Simulation summary

Calculations on Fe₃Ge (space group Pm3̄m) (uniaxial strain ε = -1% along [111]) with r²SCAN (remark: without LO-TO splitting) yield a highest phonon wavenumber at q = 0 (without LO–TO splitting) of 302 cm-1.
Calculations on SrAg₂Se₂ (space group R3̄m) with HSE yield a calculated smallest valence-to-conduction band gap at the same k-point of 0.914 eV and a structural energy difference relative to the P3̄m1 form of 89.56 meV atom⁻¹.
Calculations on Ga₅Al₂SbAs₆ (space group R3m) with HISS+SOC yield a calculated VBM–CBM gap of 0.74 eV.
With SevenNet-l3i5 (machine-learned potential), we obtain for LaNiZnGe₂ (space group I4̄m2) a ΔH_f of -0.61 eV per atom.
With r2SCAN+rVV10, we obtain for LiFeF4 (space group Cmmm) (+0.8% uniaxial strain along [100]) an atomic volume of 10.6 Å³ per atom.
With DD-r2SCANH, we obtain for Au₂Ga₂GeO₆ (space group C2/m) (under 9 GPa) a calculated VBM–CBM gap of 2.26 eV.
With PET-OMat-S (machine-learned potential), we obtain for PdPt₂Pb₂ (space group R3̄m) an elastic stiffness c44 of 30.64 GPa, a ν_VRH of 0.417, a polycrystalline P-wave velocity of 2.958 km/s, a speed of sound (shear waves, polycrystal) of 1.113 km/s and an elastic-constant Debye temperature T_D of 134.8 K.
With HSE, we obtain for SrPt3Si2 (space group P6/mmm) (remark: without LO-TO splitting) a highest phonon wavenumber at q = 0 (without LO–TO splitting) of 363 cm-1.
With GGA-PBEsol, we obtain for Pt₆AuBi (space group Fm3̄m) a lowest ω_opt(Γ) (< 0 if imaginary) of 55.28 cm-1.
Calculations on ordered Ta₀.₅Nb₀.₅W₀.₅Mo₀.₅ (space group I4/mmm) with GGA-PBEsol yield a ΔH_f of -0.12 eV per atom.
Calculations on VMn₂ (space group I4/mmm) with r²SCAN yield a volumetric mass density of 7.897 g/cm^3, a mean distance to the closest neighbouring atom of 2.440 Å, an a of 2.824 Å, a unit-cell edge length c of 8.484 Å and a mean distance d_avg of the 8 nearest atoms from the Mn site of 2.450 Å.
With PET-OMat-S (machine-learned potential), we obtain for AgInSn (space group Amm2) (remark: doubtful: it relaxed to a cell whose proportions differ from the given one's by over 8%) a ΔH_f of 0.00 eV per atom.
With optB88-vdW, we obtain for InSe (space group C2/m) ((100)-plane biaxial strain: -0.75%) (remark: doubtful: it relaxed to a cell whose proportions differ from the given one's by over 8%) a strain energy E_s of 0.577 meV atom⁻¹ and an average in-plane normal stress (+ tensile, − compressive) of -0.410 GPa.
With LDA, we obtain for ordered In₀.₅Al₀.₅As₀.₂₅Sb₀.₇₅ (space group P4̄m2) a ΔH_f of -0.16 eV per atom.
Calculations on Ge₈SiC (space group Imm2) with GGA-PBEsol yield a speed of sound (shear waves, polycrystal) of 3.137 km/s and an elastic-constant Debye temperature T_D of 381.1 K.
Calculations on Sr2Cu3O5 (space group Cmmm) with PBEsol+SOC yield an electronic density of states near the Fermi level (within about 0.2 eV) of 0.319 states/eV per atom.
With GGA-PBEsol, we obtain for ordered Mg₀.₄Zn₀.₆S₀.₂Te₀.₈ (space group R3m) ((112̄0)-plane biaxial strain: +0.5%) (remark: doubtful) an average electronic part of the relative permittivity of 7.334 and an orientationally averaged refractive index in the long-wavelength limit of 2.708.
Calculations on Sn₄PbSi₃ (space group R3m) with LDA yield a compression modulus of 54 GPa.
Calculations on NaPtPO₄ (space group I4/mcm) with r2SCAN+D3(BJ)-ATM yield an average electronic part of the relative permittivity of 3.151, an orientationally averaged refractive index in the long-wavelength limit of 1.775 and a birefringence Δn (n_e − n_o) of 0.508.
Calculations on Cs₂SiCl₅Br (space group I4mm) with GGA-PBEsol (remark: without LO-TO splitting) yield a highest phonon wavenumber at q = 0 (without LO–TO splitting) of 410 cm-1.
Calculations on Ta₂WCN₂ (space group Cm) with GGA-PBEsol yield a ΔH_f of -0.90 eV per atom.
Calculations on KLuS₂ (space group R3̄m) with GGA-PBEsol yield an atomic volume of 24.0 Å³ per atom. Experiment gives it a volume of 24.61 Å³/atom (301 K, diffraction).
Calculations on Lu2O2Se (space group P-3m1) (on the lattice of Y2O2Se) with sX-LDA yield a calculated VBM–CBM gap of 2.38 eV.
Calculations on MgCN2 (space group P63/mmc) (-1.2% uniaxial strain along [1-100]) with HSE yield an atomic volume of 10.8 Å³ per atom.
Calculations on CuC₂N₃ (space group Cmcm) ((010)-plane biaxial strain: -1%) with HSE06+D3 yield a calculated VBM–CBM gap of 3.91 eV.
Calculations on BeCu2 (space group I4/mmm) with PET-OMat-S (machine-learned potential) yield an atomic volume of 10.4 Å³ per atom.
With GGA-PBEsol, we obtain for V₉Ti₂Re (space group Cmmm) an atomic volume of 13.6 Å³ per atom.
Calculations on Al₂CTe (space group P4̄m2) with mBEEF yield an atomic volume of 18.6 Å³ per atom.
Calculations on 6H-CdI2 (space group P3m1) with G0W0+BSE yield an electron–hole binding energy of the lowest direct excitonic state of 0.430 eV and a refractive index at λ = 589 nm from the Bethe–Salpeter equation of 2.448. In the lab, CdI2 (phase not stated) shows an exciton binding energy of 0.17 eV (single crystal, metastable exciton X1 near 6 eV, above the fundamental edge, reflectivity) and a refractive index of 2.7 (at 600 nm).
With HSE06+D3, we obtain for ZrSe₂ (space group R3̄m) ((0001)-plane biaxial strain: +0.75%) an a of 3.805 Å, a unit-cell edge length c of 19.39 Å, a volumetric mass density of 5.106 g/cm^3, a mean distance to the closest neighbouring atom of 2.689 Å, a minimum distance from Zr to its nearest neighbors of 2.689 Å and a longest Zr bond length in the first coordination shell of 2.689 Å. In the lab, unstrained ZrSe2 (hexagonal, P-3m1) shows a density of 5.48 g/cm³.
With evGW@r2SCAN, we obtain for SiBr4 (space group I-42m) (at 1 GPa) a calculated smallest valence-to-conduction band gap at the same k-point of 7.849 eV.
With r²SCAN, we obtain for CaTa2O6 (space group C2/m) (remark: doubtful) a reciprocal of the direction-averaged inverse hole effective mass of 1.424 m_0.